Simulation summary

| crystal | symmetry | case | functional | remark | computed band gap [eV] | measured |
|---|---|---|---|---|---|---|
| γ-trisilicon tetranitride | Fd-3m | - | PBE | - | 3.41 | band gap 5.05 eV |
| LaSbSc₂O₆ | R32 | under 4 GPa pressure | PBEsol | - | 1.08 | - |
| W₂NbS₅Se | - | atomically thin sheet | PBE | - | 0.00 | - |
| Ga₃Sb₂P₅ | R3m | - | LDA | doubtful: the gap is so narrow that the bands may be crossed or inverted | 0.14 | - |
| cooperite (platinous sulfide) | - | under biaxial strain of +3% in the (100) plane, other dimensions fixed | GFN1-xTB (tight binding) | - | 0.00 | unstrained PtS (P42/mmc): optical gap 0.8 eV (298 K) |
| SnGeO2 | P4/nmm | +1.5% biaxial strain in the (001) plane | HSE06@PBE | - | 1.53 | - |
| LaRbS₂ | R-3m | [0001] axis strained uniaxially by -0.8% | HSE06@PBE | - | 3.56 | LaRbS2 (R-3m): band gap 3.84 eV (doped, band edge in photoluminescence excitation) |
| CSiO₄ | C222₁ | - | PBEsol | - | 6.44 | - |
| CdI2-type iridium ditelluride | - | under biaxial strain of +3% in the (0001) plane, other dimensions fixed | r2SCAN+rVV10 | - | 0.00 | unstrained IrTe2 (C2/m): band gap 0 eV (a metal, no gap) |
| FeCeSi | P4/nmm | - | PBE | - | 0.00 | - |
| BiSbSeTe₂ | R3m | under biaxial strain of +1.5% in the (0001) plane, other dimensions fixed | HSE06 | - | 0.21 | - |
| ordered Mg₀.₅Cd₀.₅Se | R3m | under biaxial strain of +1% in the (10-10) plane, other dimensions fixed | PBE0@PBE | - | 2.65 | - |